Q: What does DFT-r2SCAN give for FeInO4 (iron indium oxide) [I41md]?
A: The atomic volume is 11.0 Å3/atom.

Task: estimate the DFT-HSE06 result for Sr3BaSeTe3 [Amm2] (ε_biax = +1% in the (010) plane).
Answer: computed electronic band gap 2.50 eV

As measured, unstrained BeO (P42/mnm) has a volume of 6.97 Å³/atom (diffraction).
Task: estimate the r2SCAN-L result for beta-beryllium oxide (-3% [100] uniaxial strain).
Answer: atomic volume 7.0 Å3/atom

Q: What does HSE12 give for Hf3TiRh4Si4 (hafnium titanium rhodium silicide) [Cc]?
A: The computed electronic band gap is 0.00 eV.

Q: What does DFT-r2SCAN give for In2Au2Al3Sb7 (indium gold aluminum antimonide) [R3m]?
A: The atomic volume is 30.8 Å3/atom.

Task: estimate the DFT-PBEsol result for intermetallic Y2AuMg [Fm-3m].
Answer: electronic DOS in a window of about ±0.2 eV centered on the Fermi energy 0.872 states/eV per atom and Fermi velocity averaged over the Fermi surface 3.257 10⁵ m/s

Task: estimate the MACE-MPA-0 (machine-learned potential) result for intermetallic BaZn2Bi2 [I4/mmm] (remark: without LO-TO splitting).
Answer: top zone-centre optical mode 186 cm^-1

Q: What does DFT-PBEsol give for Al3P2As [P3m1] (under an applied pressure of 2 GPa)?
A: The atomic volume is 20.8 Å3/atom.

Q: What does DFT-r2SCAN give for Hg2Pb3S4Te [R3m] (under an applied pressure of 6 GPa)?
A: The computed electronic band gap is 0.00 eV.

Task: estimate the DFT-HSE06 result for InAl5As3P3 [P3m1] (at 6 GPa).
Answer: computed electronic band gap 1.03 eV

Q: What does HSE12 give for intermetallic VCr7 [P4/mmm]?
A: The min. optical phonon freq. at Γ (imag. as negative) is 198.4 cm^-1.

Task: estimate the DFT-HSE06 result for ScMgNO [Pbcm] (under an applied pressure of 4.5 GPa).
Answer: computed direct gap E_g,dir 2.757 eV

Task: estimate the MS-PBEl result for Cs2ScI5 (cesium scandium iodide) [P4/mmm] (+0.75% [001] uniaxial strain).
Answer: strain energy E_s 0.243 meV/atom and uniaxial stress (+ tensile, − compressive) 0.180 GPa

Task: estimate the DFT-r2SCAN result for CuNpSbO [P4/nmm].
Answer: net magnetic moment μ 0.83 μB per atom

Task: estimate the r2SCAN+D3(BJ) result for PNO2F6 [C2/m] (under an applied pressure of 0.5 GPa).
Answer: atomic volume 11.1 Å3/atom

Task: estimate the DFT-HSE06 result for intermetallic Sr2Ni6Sn [C2/m] (-0.5% [100] uniaxial strain).
Answer: atomic volume 16.7 Å3/atom

Task: estimate the MACE-MPA-0 (machine-learned potential) result for HfHgGa2 [P4/mmm].
Answer: second-order elastic constant C44 44.64 GPa, isotropic Poisson ratio (VRH) 0.325, longitudinal wave velocity of the polycrystalline aggregate 3.595 km s⁻¹, shear sound speed (polycrystalline) 1.830 km s⁻¹ and Debye temperature (elastic) 231.0 K

Task: estimate the DFT-PBEsol result for Zr3Te2 (zirconium telluride) [I4/mmm] (ε_biax = +3% in the (001) plane).
Answer: electronic DOS in a window of about ±0.2 eV centered on the Fermi energy 0.592 states/eV per atom

Q: What does HISS give for C22H2F10O2Se3 [P-1]?
A: The computed electronic band gap is 2.47 eV.

Task: estimate the DFT-PBEsol result for Cs2UO2I4 [C2/m] (remark: doubtful).
Answer: m_h* (harmonic average over directions) 1.376 mₑ, isotropic Poisson ratio (VRH) 0.340 and longitudinal wave velocity of the polycrystalline aggregate 1.595 km s⁻¹

Task: estimate the PET-MAD-S 1.6 (machine-learned potential) result for Au2GeSe3 [Cmc21] (remark: doubtful: it relaxed to a cell whose proportions differ from the given one's by over 8%).
Answer: ΔE (vs. Cc phase) -15.93 meV/atom

Q: What does DFT-HSE06 give for MgCdBe2Te4 (magnesium cadmium beryllium telluride) [P3m1]?
A: The computed electronic band gap is 2.38 eV.

Task: estimate the DFT-PBEsol result for Sc6AsN5 [P31m] ((0001) biaxial strain, ε_∥ = +1%, ε_⊥ = 0).
Answer: strain energy E_s 2.591 meV/atom and mean biaxial stress (tension positive) 2.931 GPa

Q: What does PET-OMat-S (machine-learned potential) give for intermetallic Mn4FePtNi4 [P4mm] (ε_biax = +0.8% in the (001) plane) (remark: doubtful: it relaxed to a cell whose proportions differ from the given one's by over 8%)?
A: The atomic volume is 12.7 Å3/atom.

Task: estimate the DFT-r2SCAN result for CoNiP [P4/nmm] (+1.5% biaxial strain in the (100) plane).
Answer: c-axis length 5.758 Å, crystallographic density D_x 7.616 g cm⁻³, mean distance to the closest neighbouring atom 2.157 Å, minimum distance from Ni to its nearest neighbors 2.245 Å, largest Ni–ligand distance in the first coordination shell 2.373 Å and perpendicular strain ε_⊥ along the (100) normal -1.591 %

Q: What does DFT-PBEsol give for KRbCd2Ir2Cl12 [C2] (remark: doubtful)?
A: The electron effective mass m* is 4.23 mₑ.

Q: What does DFT-r2SCAN give for Y2CoPt3Si4 (yttrium cobalt platinum silicide) [P-4m2]?
A: The second-order elastic constant C13 is 134.3 GPa, the second-order elastic constant C33 is 243.6 GPa, the second-order elastic constant C44 is 75.80 GPa, the highest spin moment of any atom is 1.186 μ_B, the isotropic Poisson ratio (VRH) is 0.324 and the longitudinal wave velocity of the polycrystalline aggregate is 5.136 km s⁻¹.

Task: estimate the DFT-r2SCAN result for Tl4IrS4 (thallium iridium sulfide) [C2/m].
Answer: atomic volume 23.3 Å3/atom

Q: What does SevenNet-0 (machine-learned potential) give for ScIrNiGe2 [I-4m2]?
A: The formation energy from the elements is -0.63 eV/atom.

Q: What does SevenNet-l3i5 (machine-learned potential) give for Hg6S2SeTe3 [P3m1] (remark: without LO-TO splitting)?
A: The top zone-centre optical mode is 223 cm^-1.

Task: estimate the PET-OMat-S (machine-learned potential) result for CuFeAg2Sb2O8 [P-4] (remark: doubtful: it relaxed to a cell whose proportions differ from the given one's by over 8%).
Answer: atomic volume 16.3 Å3/atom

Q: What does DFT-r2SCAN give for intermetallic HfPd8 [I4/mmm]?
A: The electronic DOS in a window of about ±0.2 eV centered on the Fermi energy is 0.867 states/eV per atom, the isotropic shear modulus μ (Hill approximation) is 60.58 GPa, the Young's modulus (Voigt–Reuss–Hill average) is 163.9 GPa, the second-order elastic constant C11 is 290.6 GPa, the second-order elastic constant C12 is 104.5 GPa and the second-order elastic constant C13 is 162.1 GPa.